Formula & Space group & System & Functional & Remark & Result & experimental value \\
\hline
rhombohedral ordered Sn$_{0.2}$Si$_{0.8}$C & R3m & - & GFN1-xTB (tight binding) & without LO-TO splitting & maximum zone-center phonon frequency (no LO-TO splitting) 876 cm-1 & - \\
CsCl-type LiAg & Pm-3m & - & r2SCAN meta-GGA & - & K$_{0}$ 46 GPa & - \\
beta-quartz SiO$_{2}$ & - & +1% biaxial strain in the (0001) plane & BKS (force field) & - & volume per atom 13.9 A^3/atom & unstrained SiO2 (P6222): volume = 13.23 Å³/atom (diffraction) \\
tetragonal MgPbZn$_{2}$Te$_{4}$ & P$\bar{4}$m2 & - & DFT (PBE) & - & enthalpy of formation -0.46 eV atom⁻¹ & - \\
monoclinic HfMo$_{2}$Cr & P2/m & +1.12% shear strain between [010] and [100] & DFT (PBEsol) & - & average nearest-neighbour interatomic distance 2.641 Å; shortest center-to-vertex distance in the Mo coordination polyhedron 2.623 Å; largest Mo–ligand distance in the first coordination shell 3.289 Å & - \\
rhombohedral YSc$_{2}$Ga$_{2}$N$_{5}$ & R3m & - & DFT (PBE) & - & harmonic average of the effective mass of holes over crystal directions 0.665 m_e & - \\
rhombohedral Zr$_{2}$W$_{2}$C$_{3}$ & R3m & -0.5% biaxial strain in the (0001) plane & DFT-LDA & - & electronic DOS in a window of about ±0.2 eV centered on the Fermi energy 0.433 states/eV per atom & - \\
tetragonal Ba$_{2}$ZrSnO$_{6}$ & P4/mmm & - & rigid-ion Morse (force field) & - & K$_{0}$ 167 GPa & - \\
B2 RuSi & - & - & DFT-LDA & doubtful & electronic DOS in a window of about ±0.2 eV centered on the Fermi energy 0.125 states/eV per atom & - \\
cubic LiNi & Pm$\bar{3}$m & - & SevenNet-l3i5 (machine-learned potential) & - & volume per atom 10.7 A^3/atom & - \\
WTi & Imma & - & EAM (force field) & - & volume per atom 16.7 A^3/atom & - \\
Mg2Hg2SeTe3 & Pmm2 & - & SevenNet-0 (machine-learned potential) & - & volume per atom 33.9 A^3/atom & - \\
orthorhombic ordered Sr$_{0.5}$Ca$_{0.5}$H$_{2}$ & Pmn2$_{1}$ & - & PET-OMat-S (machine-learned potential) & without LO-TO splitting & maximum zone-center phonon frequency (no LO-TO splitting) 1081 cm-1 & - \\
trigonal SnGeSi$_{2}$O$_{8}$ & P3 & at 4 GPa & LAK & - & harmonic average of the effective mass of holes over crystal directions 1.513 m_e & - \\
monoclinic Fe$_{3}$Co$_{2}$Pd$_{5}$ & C2/m & -0.8% biaxial strain in the (100) plane & DFT (PBE) & - & largest Co–ligand distance in the first coordination shell 2.701 Å; ε$_{⊥}$ (normal to the (100) plane) 0.670 % & - \\
Fe5Co4Pd & P4/mmm & +1% biaxial strain in the (001) plane, other dimensions held & DFT (PBEsol) & doubtful & energy relative to the unstrained structure 2.874 meV atom⁻¹ & - \\